Computed values

r²SCAN+rVV10 predicts that Tl2Te (thallous telluride) [P-3m1] has a bulk modulus of 23 GPa.

DFT-PBE gives PrIrSi3 [I4mm] a bulk modulus of 126 GPa.

DFT-r2SCAN gives Li2C3Se [R32] a bulk modulus of 59 GPa.

r²SCAN+rVV10 gives Tl2Sn2S5 [C2/c] a bulk modulus of 35 GPa.

DFT-PBE gives EuCrN3 [Pm-3m] a bulk modulus of 208 GPa.

r²SCAN+rVV10 predicts that CsAgO [I4/mmm] has a bulk modulus of 26 GPa.

DFT-r2SCAN predicts that ScGa [Pm-3m] has a bulk modulus of 83 GPa.

DFT-r2SCAN gives beta-silver gallate a bulk modulus of 113 GPa. In experiments on AgGaO2 (delafossite, R-3m), the bulk modulus is 172 GPa (powder, high-pressure X-ray diffraction).